Computed values

Within DFT-PBEsol, hexagonal Ni2Mo3O8 in P63mc (remark: doubtful: a label or description may not fit the structure that was computed) is found to have a density of states within about 0.4 eV of the Fermi energy of 0.412 states/eV per atom, an electron spin polarization in an energy window around EF of -36.17 % and a highest spin magnetic moment among all atomic sites of 1.457 μB. Experimentally, Ni2Mo3O8 (P63mc) has an ordered moment of 1.1 μB (hexagonal, polar honeycomb M2Mo3O8 type, single crystal, for Ni, 2 K, single-crystal neutron diffraction).
Within DFT-PBEsol, cubic FeAl2 in Fd-3m is found to have a density of states within about 0.4 eV of the Fermi energy of 0.656 states/eV per atom.
Within DFT (r2SCAN), a neutral vacant Ti site (next to 12 Ti) in tetragonal Ti4Zn in I4/mmm (supercell size: 25 atoms) is found to have a density of states within about 0.4 eV of the Fermi energy of 1.126 states/eV per atom.
Within HISS, Cd on a lattice site (site 1 of 2) in rhombohedral Zn in R-3m (doped with 16.7% cadmium) is found to have a density of states within about 0.4 eV of the Fermi energy of 0.203 states/eV per atom.
A neutral vacant Ta site in trigonal HfZr2TaN4 in P3m1 (supercell size: 32 atoms) was studied in optB88-vdW, where its density of states within about 0.4 eV of the Fermi energy equals 0.315 states/eV per atom.
cubic Fe3Ni20B6 in Fm-3m was studied in DFT (r2SCAN), where its density of states within about 0.4 eV of the Fermi energy equals 0.667 states/eV per atom, its electron spin polarization in an energy window around EF equals -33.58 % and its highest spin magnetic moment among all atomic sites equals 3.382 μB.
Within MS2, trigonal RuNi in P3m1 is found to have a density of states within about 0.4 eV of the Fermi energy of 1.204 states/eV per atom.
Within r²SCAN-L, YbNi4P2 in P42/mnm is found to have a density of states within about 0.4 eV of the Fermi energy of 0.701 states/eV per atom.
Within DFT (r2SCAN), substitutional Cd on the Ag site in monoclinic Ca2Ag2Al3 in C2/m (1 of 12 replaced) is found to have a density of states within about 0.4 eV of the Fermi energy of 0.436 states/eV per atom.
A neutral vacant Ni site in cubic Ni3Bi2Se2 in I213 (supercell size: 28 atoms) was studied in DFT (LDA), where its density of states within about 0.4 eV of the Fermi energy equals 0.406 states/eV per atom.
Within DFT-PBEsol, substitutional Pb on the Si site (site 8 of 8) in orthorhombic Si4CGe3 in Pmm2 (doped with 12.5% lead) is found to have a density of states within about 0.4 eV of the Fermi energy of 0.148 states/eV per atom.
Within DFT (r2SCAN), a neutral Sb-on-Ge antisite defect in hexagonal Hf2GeSb in P63/mmc (supercell size: 32 atoms) is found to have a density of states within about 0.4 eV of the Fermi energy of 0.423 states/eV per atom.
A neutral vacant Al site in cubic Sr2HfAlO6 in Fm-3m (supercell size: 40 atoms) was studied in r²SCAN+D3(BJ)+SOC, where its density of states within about 0.4 eV of the Fermi energy equals 0.620 states/eV per atom.
A neutral vacant Rh site in hexagonal TaIrRh in P63/mmc (supercell size: 36 atoms) was studied in DFT-PBEsol, where its density of states within about 0.4 eV of the Fermi energy equals 0.594 states/eV per atom.
Substitutional Nb on the Ta site (next to 10 Co and 2 Rh) in monoclinic Ta3RhCo8 in P2/m (1 of 6 replaced) was studied in rev-vdW-DF2, where its density of states within about 0.4 eV of the Fermi energy equals 1.033 states/eV per atom.
A neutral Zr-on-Nb antisite in ZrNbSb in I4/mmm (30-atom cell) was studied in DFT-PBEsol, where its density of states within about 0.4 eV of the Fermi energy equals 0.552 states/eV per atom.
Within DFT (LDA), a neutral Se self-interstitial in triclinic Ag2SnAsSe4 in P1 (supercell size: 32 atoms) (remark: doubtful: the cells may differ in a second way, such as a distortion that only some of them made, so their differences needn't come from the stated change) is found to have a density of states within about 0.4 eV of the Fermi energy of 0.305 states/eV per atom.
Within hybrid DFT (HSE06), substitutional As on the N site (site 4 of 5) in trigonal Nb4V2CN5 in P3m1 (1 of 20 replaced) is found to have a density of states within about 0.4 eV of the Fermi energy of 0.256 states/eV per atom.
A neutral Si-on-C antisite defect (site 3 of 3) in orthorhombic Mo4C3Si in Pmm2 (supercell size: 32 atoms) was studied in DFT (r2SCAN), where its density of states within about 0.4 eV of the Fermi energy equals 0.356 states/eV per atom.
Within rVV10, monoclinic NbW3S3Se5 in Pm is found to have a density of states within about 0.4 eV of the Fermi energy of 0.283 states/eV per atom.
As substituting for S (site 1 of 7) in TaMo3S7Te in P3m1 (1 in 28) was studied in HSE06+D3(BJ), where its density of states within about 0.4 eV of the Fermi energy equals 0.174 states/eV per atom.
Substitutional W on the Nb site (site 3 of 3) in monoclinic Ti2Nb4N3 in Cm (1 of 12 replaced) was studied in rev-vdW-DF2, where its density of states within about 0.4 eV of the Fermi energy equals 0.412 states/eV per atom.
Within DFT-PBEsol, tetragonal Ba2Pt5Si in I4mm is found to have a density of states within about 0.4 eV of the Fermi energy of 0.368 states/eV per atom.
Within hybrid DFT (HSE06), substitutional Hf on the Zr site (13-fold site) in hexagonal Zr6CoSn2 in P-62m (1 of 18 replaced) is found to have a density of states within about 0.4 eV of the Fermi energy of 0.742 states/eV per atom.